GeSbS (C2/m) by vdW-DF-cx (remark: doubtful: it includes the strain energy of another functional's geometry) => energy of formation -0.19 eV/atom
Hf$_{4}$Nb$_{4}$Mo (I4/mmm) by PET-OMat-S (machine-learned potential) => energy of formation 0.03 eV/atom
CdAl$_{8}$ (I4/mmm) by PET-MAD-S 1.6 (machine-learned potential) => volume 16.7 Å³/atom
Fe$_{6}$GaGe (P-6m2) by r2SCAN meta-GGA => reflectance at 589 nm 56.72 %, refractive index at 193 nm 2.010
Ga$_{3}$Se$_{2}$ (R-3m) by GGA-PBEsol => volume 20.4 Å³/atom
Sc4Sb2SiP (P-3m1) by MACE-MPA-0 (machine-learned potential) => shear modulus (Hill average) 29.05 GPa, Young's modulus (Hill average) 76.79 GPa, elastic constant C11 93.36 GPa, elastic constant C12 49.29 GPa, elastic constant C13 67.63 GPa, elastic constant C33 97.29 GPa
Mg$_{2}$SnO$_{4}$ (magnesium orthostannate) (I-42d) by r2SCAN meta-GGA => mean electron mass 0.34 m_e
Ba$_{8}$Sn$_{3}$GeP$_{8}$ (P1), under biaxial strain of -0.8% in the (001) plane by r2SCAN meta-GGA => longest distance from P to its first shell of neighbours 2.487 Å, strain normal to the (001) plane 0.551 %
BaSrCoVO$_{6}$ (F-43m) by r2SCAN meta-GGA => volume 11.5 Å³/atom
Ta$_{2}$TiCo$_{9}$ (R3m) by EAM (force field) => shear modulus (Hill average) 68.24 GPa, Young's modulus (Hill average) 183.3 GPa, elastic constant C11 299.3 GPa, elastic constant C12 161.6 GPa, elastic constant C13 129.7 GPa, elastic constant C33 307.6 GPa
Ta$_{2}$MoS$_{4}$Se$_{2}$ (P-6m2), under biaxial strain of +3% in the (0001) plane by DFT-LDA => density of states within about 0.2 eV of the Fermi level 0.607 states/eV per atom, energy relative to the unstrained cell 25.32 meV/atom, mean in-plane stress, positive in tension 6.779 GPa
SmCoSi (P4/nmm) by r2SCAN meta-GGA (remark: doubtful: it includes the strain energy of another functional's geometry) => energy of formation -0.57 eV/atom
BSiAsN$_{4}$ (R3) by GGA-PBEsol => hole mass (harmonic mean over directions) 1.285 m_e
V$_{2}$RhPt (P4/mmm) by SCAN => density of states within about 0.2 eV of the Fermi level 0.852 states/eV per atom, mean Fermi velocity 4.152 10⁵ m/s
brookite (titanium dioxide) by r2SCAN meta-GGA => hole mass (harmonic mean over directions) 1.500 m_e; vs experiment: TiO2 (anatase, I41/amd): hole mass 0.8 m_e (298 K)
rhombohedral Ba$_{2}$BiTaO$_{6}$, under +2.4% shear between [1-100] and [0001] by GGA-PBEsol => calculated band gap 2.38 eV; vs experiment: Ba2BiTaO6 (R-3): band gap 3.2 eV (film, 40 nm, optical absorption)
CsMnNiCl6 (P312) by v2-sregTM => density of states within about 0.2 eV of the Fermi level 0.547 states/eV per atom, spin polarisation near the Fermi level 100 %, largest spin moment on one atom 3.724 μB
Cs2RhCl4IBr (I4mm, #107) by vdW-DF-C09 => density of states within about 0.2 eV of the Fermi level 1.082 states/eV per atom, spin polarisation near the Fermi level -46.71 %, largest spin moment on one atom 0.410 μB
Y$_{3}$Ga$_{2}$PbGe (Cm) by r2SCAN meta-GGA => density of states within about 0.2 eV of the Fermi level 0.549 states/eV per atom
beta-manganese dioxide, +1.5% biaxial strain parallel to (001), zero out-of-plane strain by r2SCAN meta-GGA => largest spin moment on one atom 2.423 μB, energy relative to the unstrained cell 7.060 meV/atom, mean in-plane stress, positive in tension 7.918 GPa; vs experiment: unstrained MnO2 (rutile, P42/mnm): ordered moment 2.34 μB (for Mn, neutron scattering)
Sc$_{2}$Nb$_{2}$Fe$_{2}$SiGe$_{3}$ (Cm), under biaxial strain of -0.75% in the (100) plane by PET-MAD-S 1.6 (machine-learned potential) => volume 15.7 Å³/atom
CoNi$_{2}$In (I-4m2) by SevenNet-l3i5 (machine-learned potential) (remark: doubtful: it relaxed to a cell whose proportions differ from the given one's by over 8%) => shear modulus (Hill average) 46.57 GPa, Young's modulus (Hill average) 126.6 GPa, elastic constant C11 190.8 GPa, elastic constant C12 120.7 GPa, elastic constant C13 138.7 GPa, elastic constant C33 174.0 GPa
C$_{6}$H$_{13}$ClN$_{2}$ (Cmc2$_{1}$), external pressure of 2 GPa by rVV10 (remark: doubtful: two programs disagree under rVV10) => mean electron mass 1.10 m_e
Zn$_{2}$HgSe$_{2}$Te (Cm) by HSE06 hybrid DFT => calculated band gap 1.29 eV